Simulation summary

At the r²SCAN level, a film, in (101) orientation, of TiH2 (thickness ~8 Å, Cl replacing the outermost H atoms) shows a WF of 3.9 eV.

At the optB88-vdW level, Pd2SrGe2 [I4/mmm, #139] shows an average DOS within approximately ±0.4 eV of the Fermi level of 0.548 states/eV per atom.

According to GGA-PBEsol, Al2FeMn [P4/mmm, #123] has a total magnetic moment per atom of 0.6 μ_B/atom. When Al2FeMn (alloy, Pm-3m) is measured, the saturation moment per atom is 0.4725 μB (5 K, vibrating sample magnetometry).

According to HSE06+D3(BJ), TiZrO4 [Pmn21, #31] has a calculated bandgap energy of 5.0 eV. In experiments on TiZrO4 (alloy, Pbcn), the band gap is 3.65 eV (diffuse reflectance at room temperature).